Calculated properties

formula; space group; method; result; expt.
LuFe4Al8; #139; DFT-r2SCAN; "site-projected magnetic moment of Lu -0.11 Bohr magnetons; site-projected magnetic moment of Fe 1.95 Bohr magnetons"; ordered moment = 1.3 μB (for Fe)
Cr(PO4)F; #15; r2SCAN+U; "site-projected magnetic moment of Cr 1.79 Bohr magnetons; site-projected magnetic moment of F 0.03 Bohr magnetons"; -
Rb2V3MoF12; #166; r2SCAN+U; "site-projected magnetic moment of V 2.02 Bohr magnetons; site-projected magnetic moment of Mo 1.75 Bohr magnetons"; -
Rb2MoOF5; #107; r2SCAN+U; "site-projected magnetic moment of Mo 0.45 Bohr magnetons; site-projected magnetic moment of O -0.08 Bohr magnetons"; -
EuCO2Cl; C2/m; DFT-r2SCAN; "site-projected magnetic moment of Eu 6.66 Bohr magnetons; site-projected magnetic moment of C 0.03 Bohr magnetons"; -
K3LiOs2O9; #194; DFT-r2SCAN; site-projected magnetic moment of Os 0.39 Bohr magnetons; -
Cu2MnCr3O8; #166; r2SCAN+U; "site-projected magnetic moment of Cu -0.35 Bohr magnetons; site-projected magnetic moment of Mn 2.85 Bohr magnetons; site-projected magnetic moment of Cr 2.42 Bohr magnetons"; -
Fe4Pt5; #139; DFT-r2SCAN; site-projected magnetic moment of Fe 3.34 Bohr magnetons; -
MnAuSe4; #10; DFT-r2SCAN; site-projected magnetic moment of Mn 3.96 Bohr magnetons; -
Ti5Bi4; I4/m; DFT-r2SCAN; site-projected magnetic moment of Bi -0.07 Bohr magnetons; -
NaNp2F9; #62; DFT-r2SCAN; site-projected magnetic moment of Np 2.63 Bohr magnetons; -
Rb3Y2NpTe6; #12; r2SCAN+rVV10; site-projected magnetic moment of Np 3.85 Bohr magnetons; -
TiCuAl; #74; DFT-r2SCAN; "site-projected magnetic moment of Ti 0.97 Bohr magnetons; site-projected magnetic moment of Cu 0.05 Bohr magnetons"; -
NiRh2Cu; P4mm; DFT-r2SCAN; site-projected magnetic moment of Ni 0.76 Bohr magnetons; -
YSc5Al3; #193; DFT-r2SCAN; "site-projected magnetic moment of Y 0.19 Bohr magnetons; site-projected magnetic moment of Al -0.03 Bohr magnetons"; -
Tl2MnNpTe4; #10; r2SCAN+rVV10; "site-projected magnetic moment of Mn 4.47 Bohr magnetons; site-projected magnetic moment of Np 3.40 Bohr magnetons"; -
MnNiRuSn; #216; DFT-r2SCAN; "site-projected magnetic moment of Mn 3.81 Bohr magnetons; site-projected magnetic moment of Ni 0.71 Bohr magnetons; site-projected magnetic moment of Ru 0.52 Bohr magnetons"; MnNiRuSn (alloy, L2_1-type with Ni/Ru disorder on 4c/4d, Fm-3m): ordered moment = 1.69 μB (for Mn, 1.5 K, powder neutron diffraction)
Ba4AlSi3; #25; DFT-r2SCAN; site-projected magnetic moment of Al 0.07 Bohr magnetons; -
Zr2Cu2Ga; Immm; DFT-r2SCAN; "site-projected magnetic moment of Zr 0.29 Bohr magnetons; site-projected magnetic moment of Cu 0.05 Bohr magnetons"; -
LaCoNiP2; #119; DFT-r2SCAN; "site-projected magnetic moment of La 0.03 Bohr magnetons; site-projected magnetic moment of Co 1.20 Bohr magnetons; site-projected magnetic moment of Ni 0.38 Bohr magnetons; site-projected magnetic moment of P 0.04 Bohr magnetons"; -
V2MnPd6; #12; DFT-r2SCAN; "site-projected magnetic moment of V -1.95 Bohr magnetons; site-projected magnetic moment of Mn 3.94 Bohr magnetons"; -
TiCrRhZn; #216; DFT-r2SCAN; "site-projected magnetic moment of Ti -0.28 Bohr magnetons; site-projected magnetic moment of Cr 3.12 Bohr magnetons; site-projected magnetic moment of Rh 0.07 Bohr magnetons"; -
LiPuZrS4; #74; DFT-r2SCAN; "site-projected magnetic moment of Pu 4.66 Bohr magnetons; site-projected magnetic moment of Zr 0.06 Bohr magnetons"; -
Ni2VAl; #123; DFT-r2SCAN; "site-projected magnetic moment of Ni 0.45 Bohr magnetons; site-projected magnetic moment of V 1.23 Bohr magnetons"; -